crystal	symmetry	case	method	result	observed
hexagonal La2O3	P-3m1	Y substituting for La, 1 in 12	HSE06@PBE	theoretical largest Eg near the Fermi energy 5.633 eV; theoretical E_LUMO − E_HOMO 5.633 eV	undoped La2O3 (P-3m1): band gap 6.0 eV (approximate)
scheelite-type silver(I) perrhenate	-	-	DFT-r2SCAN	theoretical largest Eg near the Fermi energy 2.460 eV; theoretical E_LUMO − E_HOMO 2.460 eV	-
MgZn₃O₄	P4̄3m	neutral Mg vacancy defect (Vac_Mg), 32-atom supercell	DFT-PBE	theoretical largest Eg near the Fermi energy 1.293 eV; theoretical E_LUMO − E_HOMO 0.000 eV	MgZn3O4 (alloy, P63mc): band gap 3.83 eV (film, optical absorption)
Sb₂Se₂Te	-	neutral Se vacancy defect (Vac_Se) in a sheet, 35-atom supercell	DFT-PBEsol	theoretical largest Eg near the Fermi energy 0.413 eV; theoretical E_LUMO − E_HOMO 0.413 eV	-
SrAl2B2O7	R32	neutral O vacancy (2-fold site), 36-atom cell	revTPSS	theoretical largest Eg near the Fermi energy 4.055 eV; theoretical E_LUMO − E_HOMO 4.055 eV	-
Mg2ZnCd3O6	Cm	-	DFT-r2SCAN	theoretical largest Eg near the Fermi energy 0.824 eV; theoretical E_LUMO − E_HOMO 0.824 eV	-
WMoS₂Te₂	P3m1	-	DFT-HSE06	theoretical largest Eg near the Fermi energy 0.821 eV; theoretical E_LUMO − E_HOMO 0.821 eV	-
Mo2Se3Te	P3m1	-	DFT (LDA)	theoretical largest Eg near the Fermi energy 0.541 eV; theoretical E_LUMO − E_HOMO 0.541 eV	Mo2Se3Te (alloy, P63/mmc): optical gap 1.42 eV (1 layer, photoluminescence peak)
Ga₂BP₃	Pm	-	PBE0@PBE	theoretical largest Eg near the Fermi energy 2.154 eV; theoretical E_LUMO − E_HOMO 2.154 eV	-
Al4P3As	P-4m2	under +1.5% of biaxial strain in the (001) plane	HSE03	theoretical largest Eg near the Fermi energy 1.919 eV; theoretical E_LUMO − E_HOMO 1.919 eV	-
LiNbO3-type magnesium metasilicate	-	neutral Mg vacancy defect (Vac_Mg), 40-atom supercell	PBE0	theoretical largest Eg near the Fermi energy 6.285 eV; theoretical E_LUMO − E_HOMO 0.905 eV; net magnetic moment of the simulation cell (spin only) 2 Bohr magnetons; largest on-site spin moment 0.298 Bohr magnetons	undoped MgSiO3 (enstatite, Pbca): band gap 8.8 eV (300 K, normal-incidence specular reflectance)
Sc₂InGaN₄	R3̄m	neutral N vacancy defect (Vac_N) (next to 3 Ga and 3 Sc), 32-atom supercell	DFT-r2SCAN	theoretical largest Eg near the Fermi energy 1.202 eV; theoretical E_LUMO − E_HOMO 0.000 eV	-
pyrite-type platinum diarsenide	-	-	r2SCAN+rVV10	theoretical largest Eg near the Fermi energy 0.252 eV; theoretical E_LUMO − E_HOMO 0.252 eV	band gap 0.8 eV (polycrystal, thermal gap, approximate, sintered sample, from 700-1000 K data, resistivity vs temperature)
GaAlN₂	P3m1	Sc dopant on an Al site (Sc_Al) (site 2 of 2), site fraction 1/8	DFT-PBEsol	theoretical largest Eg near the Fermi energy 2.675 eV; theoretical E_LUMO − E_HOMO 2.675 eV	-
zinc-blende tin monocarbide	F4̄3m	Al dopant on a Sn site (Al_Sn), site fraction 1/16	PBE+D3(BJ)	theoretical largest Eg near the Fermi energy 0.925 eV; theoretical E_LUMO − E_HOMO 0.000 eV	-
YLuSe₂F₂	R3̄m	-	mBJ	theoretical largest Eg near the Fermi energy 3.004 eV; theoretical E_LUMO − E_HOMO 3.004 eV	-